First-principles data

PET-OMat-S (machine-learned potential) run on TaAl (Cmmm) (remark: doubtful: it relaxed to a cell whose proportions differ from the given one's by over 8%) finished: cell volume per atom = 16.8 Å³/atom
PET-MAD-S 1.6 (machine-learned potential) run on tin difluoride (Fm-3m) finished: cell volume per atom = 16.3 Å³/atom [experimental value: SnF2 (P212121): volume 18.11 Å³/atom (diffraction)]
LDA run on VOCl (Pmmn) finished: cell volume per atom = 15.1 Å³/atom [experimental value: volume 16.44 Å³/atom (diffraction)]
r²SCAN run on GeC3Si4O16 (C2) finished: cell volume per atom = 11.1 Å³/atom
LDA run on Pb4SSe2Te (Pmmm) finished: cell volume per atom = 27.6 Å³/atom
SevenNet-0+D3(BJ) (machine-learned potential) run on Hf2SnSiO8 (I-4m2) finished: cell volume per atom = 12.0 Å³/atom
PBEsol run on orthorhombic nickel monogermanide finished: cell volume per atom = 13.1 Å³/atom [experimental value: volume 13.40 Å³/atom (diffraction)]
PET-MAD-S 1.6 (machine-learned potential) run on merenskyite (palladium ditelluride) finished: cell volume per atom = 25.3 Å³/atom [experimental value: volume 23.90 Å³/atom (113 K, diffraction)]
PBEsol run on lutetium orthoaluminate (Imma) finished: cell volume per atom = 9.9 Å³/atom
PBEsol run on LuNiZnIn (F-43m) finished: cell volume per atom = 16.9 Å³/atom
PET-OMat-S (machine-learned potential) run on europium iron arsenide (I4/mmm) finished: cell volume per atom = 17.1 Å³/atom [experimental value: volume 18.50 Å³/atom (diffraction)]
MACE-MPA-0 (machine-learned potential) run on Mg2SnZn9O12 (P31m) finished: cell volume per atom = 12.9 Å³/atom
PET-OMat-S+D3(BJ) (machine-learned potential) run on HfSn3S8 (C2/m) finished: cell volume per atom = 22.4 Å³/atom
PBEsol run on wurtzite BP (P63mc) finished: cell volume per atom = 11.6 Å³/atom [experimental value: BP (F-43m): volume 11.77 Å³/atom (diffraction)]
PBE+U run on BeZn3S4 (P-43m) finished: cell volume per atom = 18.7 Å³/atom
EAM (force field) run on CoNiCu (C2/m) finished: cell volume per atom = 11.3 Å³/atom
CHGNet 0.3.0 (machine-learned potential) run on niobium(IV) oxide (C2/m) finished: cell volume per atom = 14.0 Å³/atom [experimental value: NbO2 (I41/a): volume 11.72 Å³/atom (diffraction)]
Vashishta (force field) run on zinc-blende indium monophosphide (F-43m) finished: cell volume per atom = 25.3 Å³/atom [experimental value: volume 25.41 Å³/atom (diffraction)]
PET-OMat-S (machine-learned potential) run on SiC7 (Amm2) finished: cell volume per atom = 7.0 Å³/atom
PBE run on ordered NiGe0.5Si0.5 (P21) finished: cell volume per atom = 12.4 Å³/atom
PBE run on Hf2ZrTiO8 (Cmm2) finished: cell volume per atom = 12.3 Å³/atom
PBEsol run on YAl4N5 (I4/m) finished: cell volume per atom = 9.7 Å³/atom
r²SCAN run on alpha-PbO2-type tin(IV) oxide (Pbcn) finished: cell volume per atom = 11.9 Å³/atom [experimental value: SnO2 (P42/mnm): volume 11.92 Å³/atom (diffraction)]
PET-OMat-S (machine-learned potential) run on GeSi2C2Sn (P3m1) finished: cell volume per atom = 15.8 Å³/atom